DFT results

formula & space group & system & theory & remark & result & measured \\
\hline
β-Ga$_{2}$O$_{3}$(110) surface & - & 9.0 Å film & DFT (PBE) & doubtful: the cells may differ in a second way, such as a distortion that only some of them made, so their differences needn't come from the stated change & mean distance to the nearest neighbour 1.858 Å; shortest distance between two atoms 1.814 Å & - \\
Sr2MgWO6 & I4/m & (100) surface, 5.5 Å film & DFT-LDA & - & ionization energy 5.22 eV & - \\
HfSSe & - & neutral Hf vacancy defect (next to 1 S and 5 Se) in a sheet, 27-atom cell & DFT-LDA & - & height between the outermost atoms 3.275 Å; mean outward shift of the defect site's first shell of neighbours -0.347 Å; largest shift of a host atom 2.101 Å & - \\
CdMgZn$_{2}$O$_{4}$ (cadmium magnesium zinc oxide) & No. 38 & - & MACE-MPA-0 (machine-learned potential) & - & energy of formation -1.72 eV/atom & - \\
ordered Sn$_{0.25}$Ge$_{0.75}$C & - & two-dimensional structure & HSE06 hybrid DFT & - & ionization energy 5.17 eV & - \\
LaCeCl$_{6}$ (lanthanum cerium chloride) & No. 174 & neutral Kr at an interstitial site, 24-atom cell, from the pure elements & SCAN & doubtful: it includes the strain energy of another functional's geometry & defect formation energy 1.56 eV & - \\
Ru$_{2}$Rh intermetallic & No. 63 & (001)-oriented surface, 10.7 Å film & optB88-vdW & doubtful: it includes the strain energy of another functional's geometry & surface energy 2.68 J/m2 & - \\
ordered Mg$_{0.5}$Zn$_{0.5}$O(11$\bar{2}$0) surface & No. 166 & 7.6 Å film & PBE0@PBE & - & calculated band gap 3.25 eV & Mg0.5Zn0.5O (alloy): band gap = 4.5 eV (film, metastable solid solution) \\
AgCu$_{3}$SO & No. 160 & - & r2SCAN meta-GGA & - & volume 16.5 Å³/atom & - \\
GeBi$_{2}$S$_{2}$Te$_{2}$ & No. 160 & two-dimensional structure, 1 layer & rev-vdW-DF2 & - & energy of formation -0.25 eV/atom & - \\
MoHfCN & No. 156 & neutral Hf-on-Mo antisite defect, 36-atom cell, from the pure elements & DFT (PBEsol) & - & defect formation energy -0.18 eV & - \\
corundum V$_{2}$O$_{3}$(0001) surface & No. 167 & 4.7 Å film & PBEsol+U & doubtful: the result may owe much to the strain of another method's geometry & net moment 0.80 μB/atom & - \\
NbSi$_{2}$ (niobium silicide) & - & (0001) thin film, about 9 Å thick & WC & - & density of states within about 0.2 eV of the Fermi level 0.763 states/eV per atom & - \\
LiBeP (lithium beryllium phosphide) & No. 129 & (100)-oriented surface, 9.0 Å film & PBE+D3(BJ) & - & ionization energy 4.44 eV & - \\
NiAs-type CrTe(11$\bar{2}$0) surface & - & 6.1 Å film & DFT (PBEsol) & - & mean distance to the nearest neighbour 2.677 Å; distance between the film's outermost nuclei 4.157 Å; shortest distance between two atoms 2.659 Å & - \\
alpha-cristobalite SiO$_{2}$(100) surface & No. 92 & 5.0 Å film & PET-MAD-S 1.6 (machine-learned potential) & - & surface energy 0.80 J/m2 & SiO2 (amorphous): mean surface energy = 0.26 J/m² (siloxane (Si-O-Si) surface) \\
Ni3Sb4 & C2/m & (001) surface, 10.4 Å film & PET-OMat-S (machine-learned potential) & - & surface energy 0.29 J/m2 & - \\
SnO$_{2}$ (tin oxide) & No. 154 & (0001)-oriented surface, 6.3 Å film & DFT (PBEsol) & - & calculated smallest direct gap 1.527 eV & bulk SnO2 (rutile, P42/mnm): band gap = 3.62 eV (298 K) \\
LuCuNI & P3m1 & (11-20) surface, 7.4 Å film & DFT (PBEsol) & - & mean distance to the nearest neighbour 2.121 Å; distance between the film's outermost nuclei 6.860 Å; shortest distance between two atoms 1.806 Å & - \\
Si3Ge5 & P-43m & - & DFT-LDA & - & shear modulus (Hill average) 60.13 GPa; Young's modulus (Hill average) 145.2 GPa; energy of mixing from Si and Ge in the Fd-3m structure 16.33 meV/atom; Poisson's ratio (Hill average) 0.207; Vickers hardness (empirical estimate) 9.079 GPa; longitudinal speed of sound in a polycrystal 6.049 km/s & - \\
MgZn$_{2}$O$_{3}$ (magnesium zinc oxide) & No. 36 & N at the O position (site 2 of 3), 16.7% N & DFT-LDA & doubtful & net spin moment of the cell 0.226 μB; largest spin moment on one atom 0.096 μB & - \\
VNbO$_{4}$ (vanadium niobium oxide) & No. 44 & - & DFT (PBE) & - & largest spin moment on one atom 1.588 μB & - \\
VSnSe$_{4}$ (vanadium tin selenide) & No. 10 & - & PBE+D3(BJ) & - & net moment 0.14 μB/atom & - \\
MnTiI6 & R3 & sheet, 1 layer & DFT (PBE) & - & ionization energy 5.55 eV & - \\
ordered Ti$_{0.4}$Zr$_{0.6}$N & No. 71 & - & revPBE & - & density of states within about 0.4 eV of the Fermi level 0.391 states/eV per atom & - \\
TaSi2 & I4/mmm & (001) surface, 4.1 Å film & DFT (PBEsol) & - & density of states within about 0.2 eV of the Fermi level 0.819 states/eV per atom & - \\
Bi$_{2}$TeI & No. 166 & - & r2SCAN+rVV10 & - & calculated gap between filled and empty levels 0.122 eV & - \\
MnP-type PtGe(010) surface & No. 62 & 5.6 Å film & DFT (PBEsol) & - & surface energy 1.39 J/m2 & - \\
GaInSeTe & No. 6 & - & PET-OMat-S+D3(BJ) (machine-learned potential) & - & volume 29.6 Å³/atom & - \\
HfNbZr$_{2}$O$_{8}$ (hafnium niobium zirconium oxide) & No. 42 & - & DFT (PBE) & doubtful: the average over energy may be far from the value at the Fermi level itself, and can even change the other way & density of states within about 0.4 eV of the Fermi level 0.334 states/eV per atom & - \\
ordered Ta$_{0.5}$Nb$_{0.5}$ & No. 221 & - & r2SCAN meta-GGA & - & transverse speed of sound in a polycrystal 2.033 km/s; elastic Debye temperature 259.7 K & Ta0.5Nb0.5 (alloy, Im-3m): Debye temperature = 260 K (calorimetric, low-temperature specific heat) \\
Bi8TeSe3 & P3m1 & In substituting for Bi (site 6 of 8), 1 in 32 & PET-OMat-S (machine-learned potential) & doubtful: it includes the strain energy of another functional's geometry & substitution energy 0.70 eV & - \\